DFT (PBEsol) gives GeO4Zn2 in Cmmm a mean atomic volume of 10.4 Å³/atom. In the lab, GeO4Zn2 (R-3) shows a volume of 13.41 Å³/atom (diffraction).
HSE06 hybrid DFT gives Au5Sn in R32 (at 5 GPa) a mean atomic volume of 17.8 Å³/atom. In the lab, Au5Sn (R32) at ambient pressure shows a volume of 17.88 Å³/atom (diffraction).
r²SCAN+D3(BJ) predicts that HfTe6Ti2 in P-31m has a unit-cell edge length a of 6.669 angstrom, a lattice parameter c of 6.608 angstrom, a density of 6.783 g/cm^3 and an avg. NN distance r_NN of 2.788 angstrom.
r2SCAN meta-GGA gives GeTaY in P4/nmm a bulk elastic modulus of 114 GPa.